Computed values

Dy<sub>2</sub>O<sub>2</sub>Se (space group P-3m1), temperature: 300 by Boltzmann equation in r2SCAN => κ<sub>l</sub>,avg (300 K, phonon BTE, r2SCAN) 15.23 W/m·K, ratio of maximum to minimum directional lattice thermal conductivity at 300 K from the Boltzmann transport equation with the r2SCAN functional 1.65, average phonon linewidth-to-frequency ratio at 300 K from the Boltzmann transport equation with r2SCAN 1.00 %, r2SCAN BTE coherent share of κ<sub>lat</sub> at 300 K 1.00 %
tin monosulfide (SnS) (space group Ama2), temperature: 300 by Boltzmann equation in r2SCAN+rVV10 => κ<sub>l</sub>,avg (300 K, phonon BTE, r2SCAN) 1.56 W/m·K, lattice thermal conductivity along the least conductive direction at 300 K (BTE, r2SCAN) 0.84 W/m·K, ratio of maximum to minimum directional lattice thermal conductivity at 300 K from the Boltzmann transport equation with the r2SCAN functional 2.60, average phonon linewidth-to-frequency ratio at 300 K from the Boltzmann transport equation with r2SCAN 7.89 %, r2SCAN BTE coherent share of κ<sub>lat</sub> at 300 K 10.67 % [expt.: SnS (Pnma): thermal conductivity = 3.03 W/(m K) (single crystal, 298 K, lattice part, before Se alloying)]
β-germanium nitride, temperature: 300 by Boltzmann equation in r2SCAN => κ<sub>l</sub>,avg (300 K, phonon BTE, r2SCAN) 59.50 W/m·K, lattice thermal conductivity along the least conductive direction at 300 K (BTE, r2SCAN) 37.17 W/m·K, ratio of maximum to minimum directional lattice thermal conductivity at 300 K from the Boltzmann transport equation with the r2SCAN functional 2.80, average phonon linewidth-to-frequency ratio at 300 K from the Boltzmann transport equation with r2SCAN 0.22 %, r2SCAN BTE coherent share of κ<sub>lat</sub> at 300 K 0.32 %
copper gallium tin telluride CuGaSnTe<sub>4</sub> (space group I-4), temperature: 300 by Boltzmann equation in r2SCAN => κ<sub>l</sub>,avg (300 K, phonon BTE, r2SCAN) 3.93 W/m·K, lattice thermal conductivity along the least conductive direction at 300 K (BTE, r2SCAN) 3.86 W/m·K, ratio of maximum to minimum directional lattice thermal conductivity at 300 K from the Boltzmann transport equation with the r2SCAN functional 1.05, average phonon linewidth-to-frequency ratio at 300 K from the Boltzmann transport equation with r2SCAN 1.67 %, r2SCAN BTE coherent share of κ<sub>lat</sub> at 300 K 1.01 %
lithium silver indium telluride LiAgIn<sub>2</sub>Te<sub>4</sub> (space group I-4), temperature: 300 by Boltzmann equation in r2SCAN => κ<sub>l</sub>,avg (300 K, phonon BTE, r2SCAN) 2.51 W/m·K, lattice thermal conductivity along the least conductive direction at 300 K (BTE, r2SCAN) 2.50 W/m·K, ratio of maximum to minimum directional lattice thermal conductivity at 300 K from the Boltzmann transport equation with the r2SCAN functional 1.02, r2SCAN average phonon linewidth-to-frequency ratio at 300 K 2.2 %, r2SCAN BTE coherent share of κ<sub>lat</sub> at 300 K 2.03 %
calcite-type scandium borate, temperature: 300 by Boltzmann equation in r2SCAN => κ<sub>l</sub>,avg (300 K, phonon BTE, r2SCAN) 17.94 W/m·K, lattice thermal conductivity along the least conductive direction at 300 K (BTE, r2SCAN) 17.13 W/m·K, ratio of maximum to minimum directional lattice thermal conductivity at 300 K from the Boltzmann transport equation with the r2SCAN functional 1.07, average phonon linewidth-to-frequency ratio at 300 K from the Boltzmann transport equation with r2SCAN 1.10 %, r2SCAN BTE coherent share of κ<sub>lat</sub> at 300 K 2.00 % [expt.: thermal conductivity = 23 W/(m K) (along c, 300 K, absolute steady-state longitudinal heat flow)]
ZnBe2Te3 (space group Imm2), temperature: 300 by Boltzmann equation in r2SCAN => κ<sub>l</sub>,avg (300 K, phonon BTE, r2SCAN) 20.64 W/m·K, lowest directional κ<sub>L</sub> at 300 K (r2SCAN) 18.2 W/m·K, ratio of maximum to minimum directional lattice thermal conductivity at 300 K from the Boltzmann transport equation with the r2SCAN functional 1.32, average phonon linewidth-to-frequency ratio at 300 K from the Boltzmann transport equation with r2SCAN 0.58 %, r2SCAN BTE coherent share of κ<sub>lat</sub> at 300 K 0.33 %
ZnGa<sub>2</sub>GeN<sub>4</sub> (space group Pmn2<sub>1</sub>), temperature: 300 by Boltzmann equation in r2SCAN => κ<sub>l</sub>,avg (300 K, phonon BTE, r2SCAN) 91.39 W/m·K, lowest directional κ<sub>L</sub> at 300 K (r2SCAN) 89.0 W/m·K, ratio of maximum to minimum directional lattice thermal conductivity at 300 K from the Boltzmann transport equation with the r2SCAN functional 1.06, average phonon linewidth-to-frequency ratio at 300 K from the Boltzmann transport equation with r2SCAN 0.45 %, r2SCAN BTE coherent share of κ<sub>lat</sub> at 300 K 0.26 %
scandium rhodium oxide ScRh<sub>3</sub>O<sub>6</sub> (space group R3), temperature: 300, grain: 20 by Boltzmann equation in r2SCAN => κ<sub>l</sub>,avg (300 K, phonon BTE, r2SCAN) 28.58 W/m·K, lattice thermal conductivity along the least conductive direction at 300 K (BTE, r2SCAN) 27.87 W/m·K, ratio of maximum to minimum directional lattice thermal conductivity at 300 K from the Boltzmann transport equation with the r2SCAN functional 1.08, average phonon linewidth-to-frequency ratio at 300 K from the Boltzmann transport equation with r2SCAN 0.70 %, r2SCAN BTE coherent share of κ<sub>lat</sub> at 300 K 0.55 %, direction-averaged κ<sub>L</sub> (r2SCAN, 300 K, 20 nm grains) 6.3 W/m·K
beryllium oxide (BeO) (space group F-43m), temperature: 300, grain: 20 by Boltzmann equation in r2SCAN => κ<sub>l</sub>,avg (300 K, phonon BTE, r2SCAN) 458.46 W/m·K, lattice thermal conductivity along the least conductive direction at 300 K (BTE, r2SCAN) 458.46 W/m·K, ratio of maximum to minimum directional lattice thermal conductivity at 300 K from the Boltzmann transport equation with the r2SCAN functional 1.00, average phonon linewidth-to-frequency ratio at 300 K from the Boltzmann transport equation with r2SCAN 0.16 %, r2SCAN BTE coherent share of κ<sub>lat</sub> at 300 K 0.24 %, direction-averaged κ<sub>L</sub> (r2SCAN, 300 K, 20 nm grains) 64.2 W/m·K [expt.: BeO (P63mc): thermal conductivity = 2.2 W/(cm K) (ceramic, 99.5% BeO)]
aluminum monotelluride (AlTe) (space group P6<sub>3</sub>/mmc), temperature: 300 by Boltzmann equation in r2SCAN+rVV10 => κ<sub>l</sub>,avg (300 K, phonon BTE, r2SCAN) 16.90 W/m·K, lattice thermal conductivity along the least conductive direction at 300 K (BTE, r2SCAN) 1.78 W/m·K, ratio of maximum to minimum directional lattice thermal conductivity at 300 K from the Boltzmann transport equation with the r2SCAN functional 13.75, average phonon linewidth-to-frequency ratio at 300 K from the Boltzmann transport equation with r2SCAN 0.51 %, r2SCAN BTE coherent share of κ<sub>lat</sub> at 300 K 0.31 %
cadmium chloride (CdCl<sub>2</sub>) (space group P-3m1), temperature: 300 by Boltzmann equation in r2SCAN+rVV10 => κ<sub>l</sub>,avg (300 K, phonon BTE, r2SCAN) 2.69 W/m·K, smallest principal value of the lattice thermal conductivity tensor at 300 K from r²SCAN with van der Waals interactions 0.87 W/m·K, ratio of maximum to minimum directional lattice thermal conductivity at 300 K from the Boltzmann transport equation with the r2SCAN functional 4.15, mean phonon Γ/ω (r2SCAN+vdW, 300 K) 4.4 %, r2SCAN BTE coherent share of κ<sub>lat</sub> at 300 K 4.48 %
AgCuInGaTe<sub>4</sub> (space group I-4), temperature: 300 by Boltzmann equation in r2SCAN+rVV10 => κ<sub>l</sub>,avg (300 K, phonon BTE, r2SCAN) 3.46 W/m·K, lattice thermal conductivity along the least conductive direction at 300 K (BTE, r2SCAN) 3.22 W/m·K, ratio of maximum to minimum directional lattice thermal conductivity at 300 K from the Boltzmann transport equation with the r2SCAN functional 1.11, average phonon linewidth-to-frequency ratio at 300 K from the Boltzmann transport equation with r2SCAN 2.00 %, r2SCAN BTE coherent share of κ<sub>lat</sub> at 300 K 2.00 %
Rb<sub>2</sub>Na<sub>2</sub>Sn<sub>2</sub>Sb<sub>2</sub>BrCl (space group R3m), temperature: 300 by Boltzmann equation in r2SCAN+rVV10 => κ<sub>l</sub>,avg (300 K, phonon BTE, r2SCAN) 0.89 W/m·K, lattice thermal conductivity along the least conductive direction at 300 K (BTE, r2SCAN) 0.57 W/m·K, ratio of maximum to minimum directional lattice thermal conductivity at 300 K from the Boltzmann transport equation with the r2SCAN functional 1.85, average phonon linewidth-to-frequency ratio at 300 K from the Boltzmann transport equation with r2SCAN 5.58 %, r2SCAN BTE coherent share of κ<sub>lat</sub> at 300 K 13.24 %
sodium thallium indium sulfide NaTl<sub>6</sub>In<sub>7</sub>S<sub>14</sub> (space group R-3), temperature: 300 by Boltzmann equation in r2SCAN => κ<sub>l</sub>,avg (300 K, phonon BTE, r2SCAN) 0.86 W/m·K, lattice thermal conductivity along the least conductive direction at 300 K (BTE, r2SCAN) 0.69 W/m·K, ratio of maximum to minimum directional lattice thermal conductivity at 300 K from the Boltzmann transport equation with the r2SCAN functional 1.37, average phonon linewidth-to-frequency ratio at 300 K from the Boltzmann transport equation with r2SCAN 7.22 %
ZnSi<sub>3</sub>ON<sub>4</sub> (space group Cc), temperature: 300, grain: 20 by Boltzmann equation in r2SCAN => κ<sub>l</sub>,avg (300 K, phonon BTE, r2SCAN) 18.97 W/m·K, lattice thermal conductivity along the least conductive direction at 300 K (BTE, r2SCAN) 16.14 W/m·K, ratio of maximum to minimum directional lattice thermal conductivity at 300 K from the Boltzmann transport equation with the r2SCAN functional 1.46, average phonon linewidth-to-frequency ratio at 300 K from the Boltzmann transport equation with r2SCAN 1.32 %, r2SCAN BTE coherent share of κ<sub>lat</sub> at 300 K 1.13 %, direction-averaged κ<sub>L</sub> (r2SCAN, 300 K, 20 nm grains) 5.3 W/m·K
Li<sub>6</sub>Hf<sub>2</sub>Zr<sub>5</sub>TiNi<sub>8</sub>In<sub>6</sub>Pb<sub>2</sub> (space group Cm) by Boltzmann equation in r2SCAN (remark: without scattering by electrons) => κ<sub>l</sub>,avg (300 K, phonon BTE, r2SCAN) 0.84 W/m·K
lithium mercury indium telluride LiHg<sub>2</sub>InTe<sub>4</sub> (space group I-4), temperature: 300 by Boltzmann equation in r2SCAN => κ<sub>l</sub>,avg (300 K, phonon BTE, r2SCAN) 0.70 W/m·K, lattice thermal conductivity along the least conductive direction at 300 K (BTE, r2SCAN) 0.63 W/m·K, ratio of maximum to minimum directional lattice thermal conductivity at 300 K from the Boltzmann transport equation with the r2SCAN functional 1.18, average phonon linewidth-to-frequency ratio at 300 K from the Boltzmann transport equation with r2SCAN 5.21 %, r2SCAN BTE coherent share of κ<sub>lat</sub> at 300 K 9.48 %
CuPt3BS5 (space group P2221), temperature: 300 by Boltzmann equation in r2SCAN => κ<sub>l</sub>,avg (300 K, phonon BTE, r2SCAN) 18.54 W/m·K, lowest directional κ<sub>L</sub> at 300 K (r2SCAN) 9.01 W/m·K, ratio of the largest to the smallest principal lattice thermal conductivity at 300 K calculated with r2SCAN 2.6, r2SCAN average phonon linewidth-to-frequency ratio at 300 K 0.7 %, r2SCAN BTE coherent share of κ<sub>lat</sub> at 300 K 1.74 %
GaSbTe (space group Pnma), temperature: 300 by Boltzmann equation in r2SCAN => κ<sub>l</sub>,avg (300 K, phonon BTE, r2SCAN) 5.15 W/m·K, lattice thermal conductivity along the least conductive direction at 300 K (BTE, r2SCAN) 2.07 W/m·K, ratio of maximum to minimum directional lattice thermal conductivity at 300 K from the Boltzmann transport equation with the r2SCAN functional 4.63, average phonon linewidth-to-frequency ratio at 300 K from the Boltzmann transport equation with r2SCAN 0.71 %, r2SCAN BTE coherent share of κ<sub>lat</sub> at 300 K 0.74 %
zirconium tin oxide ZrSnO<sub>4</sub> (space group Cmmm), temperature: 300 by Boltzmann equation in r2SCAN => κ<sub>l</sub>,avg (300 K, phonon BTE, r2SCAN) 29.49 W/m·K, lattice thermal conductivity along the least conductive direction at 300 K (BTE, r2SCAN) 23.70 W/m·K, ratio of maximum to minimum directional lattice thermal conductivity at 300 K from the Boltzmann transport equation with the r2SCAN functional 1.66, average phonon linewidth-to-frequency ratio at 300 K from the Boltzmann transport equation with r2SCAN 1.30 %, r2SCAN BTE coherent share of κ<sub>lat</sub> at 300 K 1.00 %
CsLuMg6S8 (space group R-3m), temperature: 300 by Boltzmann equation in r2SCAN => κ<sub>l</sub>,avg (300 K, phonon BTE, r2SCAN) 8.00 W/m·K, lowest directional κ<sub>L</sub> at 300 K (r2SCAN) 3.21 W/m·K, ratio of the largest to the smallest principal lattice thermal conductivity at 300 K calculated with r2SCAN 3.2, r2SCAN average phonon linewidth-to-frequency ratio at 300 K 1.0 %, r2SCAN BTE coherent share of κ<sub>lat</sub> at 300 K 1.80 %
TlCu<sub>3</sub>In<sub>6</sub>SiTe<sub>13</sub> (space group P1), temperature: 300 by Boltzmann equation in r2SCAN => κ<sub>l</sub>,avg (300 K, phonon BTE, r2SCAN) 0.27 W/m·K, lattice thermal conductivity along the least conductive direction at 300 K (BTE, r2SCAN) 0.24 W/m·K, ratio of maximum to minimum directional lattice thermal conductivity at 300 K from the Boltzmann transport equation with the r2SCAN functional 1.23, average phonon linewidth-to-frequency ratio at 300 K from the Boltzmann transport equation with r2SCAN 4.98 %, r2SCAN BTE coherent share of κ<sub>lat</sub> at 300 K 45.62 %
K3Ta3O6(BO3)2 (space group P-62m), temperature: 300, grain: 20 by Boltzmann equation in r2SCAN => κ<sub>l</sub>,avg (300 K, phonon BTE, r2SCAN) 2.52 W/m·K, lattice thermal conductivity along the least conductive direction at 300 K (BTE, r2SCAN) 1.46 W/m·K, ratio of maximum to minimum directional lattice thermal conductivity at 300 K from the Boltzmann transport equation with the r2SCAN functional 3.16, average phonon linewidth-to-frequency ratio at 300 K from the Boltzmann transport equation with r2SCAN 5.63 %, r2SCAN BTE coherent share of κ<sub>lat</sub> at 300 K 24.98 %, direction-averaged κ<sub>L</sub> (r2SCAN, 300 K, 20 nm grains) 1.9 W/m·K